Computed values

cubic Na3SbSe4 was studied in SevenNet-0 (machine-learned potential), where its cell volume per atom equals 26.8 A^3/atom. Experiment gives it a volume of 26.38 Å³/atom (diffraction).
Within DFT (PBE), cubic ordered Mo0.25W0.75 (No. 225) (-1% isotropic strain within the (001) plane) is found to have a computed band-gap energy of 0.00 eV.
Within DFT (PBEsol), tetragonal CrSi2 (No. 139) is found to have a mass density of 5.156 g/cm3, a mean nearest-neighbour distance of 2.450 Å, an a-axis lattice constant of 3.053 Å, a lattice parameter c of 7.477 Å and a minimum nearest-neighbour distance for Cr of 2.478 Å. In the lab, CrSi2 (hexagonal, P6222) shows a density of 5 g/cm³ (theoretical density).
Within DFT (PBE), ReSSe (R3m) (remark: doubtful: it includes the strain energy of another functional's geometry) is found to have a heat of formation of -0.17 eV per atom.
Within DFT (PBEsol), PbHfO2S (P4/mmm) (at 3 GPa) is found to have a cell volume per atom of 16.8 A^3/atom.
Within DFT (PBE), orthorhombic Zr2TiVSi4 (No. 47) (external pressure of 2.5 GPa) is found to have an a-axis lattice constant of 3.684 Å, a lattice parameter b of 4.502 Å, a lattice parameter c of 7.549 Å, a mass density of 5.221 g/cm3, a mean nearest-neighbour distance of 2.587 Å and a min. Ti–1NN distance of 2.539 Å.
Within r2SCAN meta-GGA, monoclinic MgBeS4 (No. 14) is found to have a computed band-gap energy of 2.40 eV.
Within DFT (PBEsol), tetragonal ordered Mg0.5Zn0.5O (No. 115) is found to have a cell volume per atom of 11.8 A^3/atom.
Within HSE03, trigonal BiGa2N3 (No. 156) (constrained to the InGa2N3 lattice) (remark: doubtful: the step to a band edge, which was taken from another method's bands, may not hold here) is found to have a computed direct band gap of 0.546 eV.
trigonal MoReS3Te (No. 156) was studied in PBE+D3(BJ), where its cell volume per atom equals 18.4 A^3/atom.
Within DFT (PBEsol), cubic HoPtSb (No. 216) is found to have a cell volume per atom of 23.3 A^3/atom.
cubic La2RuTiO6 (No. 225) was studied in r2SCAN meta-GGA, where its computed band-gap energy equals 0.48 eV.
hexagonal ordered Sn0.5Ge0.5N (No. 187) was studied in rev-vdW-DF2 (remark: doubtful), where its ⟨v_F⟩ equals 4.530 10⁵ m/s.
W3ReSe8 (P-6m2) was studied in DFT-LDA (remark: doubtful: the average over energy may be far from the value at the Fermi level itself, and can even change the other way), where its density of states within about 0.4 eV of the Fermi energy equals 0.248 states/eV per atom.
Within MS2, Mg5HgO6 (P2/m) (remark: doubtful: it includes the strain energy of another functional's geometry) is found to have a heat of formation of -2.36 eV per atom.
Within DFT (PBEsol), tetragonal BaSrHfSnO6 (No. 131) is found to have a bulk elastic modulus of 164 GPa.